{"formula": "CdKSbCl6", "sg": "#149", "xc": "HSE06", "calculated direct band gap [eV]": 4.316}
{"formula": "CdHgS2", "sg": "Pna21", "case": "(100) surface, 3.6 Å film", "xc": "sX-LDA", "calculated direct band gap [eV]": 2.093}
{"formula": "Pb2Cs2STe2", "sg": "#12", "xc": "GAM", "calculated direct band gap [eV]": 1.287}
{"formula": "HgZn2Se3 (mercury zinc selenide)", "sg": "#9", "case": "(010) surface plane, d_slab = 18.5 Å", "xc": "r2SCAN", "calculated direct band gap [eV]": 1.259}
{"formula": "Ta2Co2AlSb (tantalum cobalt aluminum antimonide)", "sg": "#122", "case": "(110) surface plane, d_slab = 10.2 Å", "xc": "HSE06", "calculated direct band gap [eV]": 0.216}
{"formula": "Pb4SnSe2Te3", "sg": "Cm", "case": "(010) surface, 6.7 Å film", "xc": "HSE06", "remark": "doubtful: two programs disagree under PBEsol", "calculated direct band gap [eV]": 1.145}
{"formula": "YInGaN3 (yttrium indium gallium nitride)", "case": "(100)-oriented film, ≈11-Å-thick layer with the outermost N substituted by P, indices in the ordered crystal's lattice basis", "xc": "HSE06", "calculated direct band gap [eV]": 1.267}
{"formula": "rock-salt gallium nitride", "expt.": "GaN (P63mc): band gap 3.5 eV (bulk)", "xc": "HSE12", "calculated direct band gap [eV]": 4.514}
{"formula": "ZnHfN2 (zinc hafnium nitride)", "sg": "#156", "case": "(11-20) surface plane, d_slab = 9.7 Å", "xc": "vdW-DF2", "calculated direct band gap [eV]": 2.269}
{"formula": "CsRb4Br5 (cesium rubidium bromide)", "sg": "#139", "xc": "HSE06", "calculated direct band gap [eV]": 5.352}
{"formula": "platinum disulfide (PtS2)", "sg": "#166", "case": "atomically thin sheet, 1 layer thick", "xc": "HSE06+D3", "calculated direct band gap [eV]": 2.890}
{"formula": "silver tetrabromomercurate (Ag2HgBr4)", "sg": "#121", "case": "(101) surface plane, d_slab = 5.4 Å", "xc": "HISS", "calculated direct band gap [eV]": 3.859}
{"formula": "Al3GaBAs5", "sg": "#44", "case": "(100) surface plane, d_slab = 3.9 Å", "xc": "HSE12s", "calculated direct band gap [eV]": 2.052}
{"formula": "RbZnP (rubidium zinc phosphide)", "sg": "#187", "xc": "HISS+SOC", "calculated direct band gap [eV]": 1.736, "hole effective mass mh* harmonically averaged over directions [m_e]": 0.316}
{"formula": "LiBeN (lithium beryllium nitride)", "sg": "#14", "case": "(001) surface plane, d_slab = 7.1 Å", "xc": "HSE06", "calculated direct band gap [eV]": 2.718}
{"formula": "ZrTiGe2O8", "sg": "Cmm2", "case": "(100) surface, 9.6 Å film", "xc": "HSE06", "calculated direct band gap [eV]": 2.800}
{"formula": "SnPb4SeTe4", "sg": "#166", "xc": "PBEsol", "calculated direct band gap [eV]": 0.376}
{"formula": "Ge2SnF8", "sg": "#12", "case": "atomically thin sheet, 2 layers thick", "xc": "HSE06", "calculated direct band gap [eV]": 4.823, "hole effective mass mh* harmonically averaged over directions [m_e]": 2.498}
{"formula": "Cu2SiO3", "sg": "#36", "xc": "GW (G0W0@PBEsol)", "calculated direct band gap [eV]": 2.901}
{"formula": "LiCsSeO4", "sg": "#216", "case": "(110) surface plane, d_slab = 14.4 Å", "xc": "HSE06", "calculated direct band gap [eV]": 5.643}
{"formula": "Rb-Na-Tl-Bi compound RbNaTlBi", "case": "(11-20)-oriented film, ≈11-Å-thick layer with the outermost Na substituted by In, indices in the ordered crystal's lattice basis", "xc": "HSE12s", "calculated direct band gap [eV]": 0.666}
{"formula": "YWN3 (yttrium tungsten nitride)", "sg": "#40", "case": "(100) surface plane, d_slab = 3.7 Å", "xc": "HSE06", "calculated direct band gap [eV]": 2.445}
{"formula": "antimony oxysulfide (Sb2OS2)", "sg": "#36", "case": "(110) surface plane, d_slab = 14.8 Å", "xc": "HSE06", "calculated direct band gap [eV]": 2.291}
{"formula": "Ga5PAs2Sb2", "sg": "#119", "case": "(100) surface plane, d_slab = 8.2 Å", "xc": "HSEsol", "calculated direct band gap [eV]": 1.164}
{"formula": "SnGe4Te5", "sg": "Cm", "case": "(010) surface, 8.4 Å film", "xc": "PBEsol", "calculated direct band gap [eV]": 0.487}
{"formula": "beryllium diphosphide (BeP2)", "sg": "#15", "xc": "HSE06", "calculated direct band gap [eV]": 1.669}
{"formula": "PbZrF6", "sg": "Cmme", "case": "(110) surface, 9.3 Å film", "xc": "HSE06", "calculated direct band gap [eV]": 6.801}
{"formula": "silver gallium oxide (AgGaO2)", "sg": "#33", "case": "(100) surface plane, d_slab = 5.5 Å", "expt.": "bulk AgGaO2 (Pna21): band gap 2.19 eV (powder)", "xc": "LDA", "calculated direct band gap [eV]": 0.757}
{"formula": "TlCaTeI", "sg": "#160", "case": "atomically thin sheet, 1 layer thick", "xc": "HSE06", "calculated direct band gap [eV]": 3.136}
{"formula": "Tl4InBr5 (thallium indium bromide)", "sg": "#87", "case": "(100) surface plane, d_slab = 5.2 Å", "xc": "HSE12s+SOC", "calculated direct band gap [eV]": 3.007}
{"formula": "YBiO3 (yttrium bismuth oxide)", "sg": "#148", "case": "(0001) surface plane, d_slab = 9.8 Å", "expt.": "YBiO3 (defective fluorite-type cubic, Fm-3m): smallest direct gap 3.6 eV (film, spectroscopic ellipsometry and optical transmission)", "xc": "MS0", "calculated direct band gap [eV]": 2.862}
{"formula": "In2AgSbTe2", "sg": "#36", "xc": "r2SCAN", "calculated direct band gap [eV]": 0.361}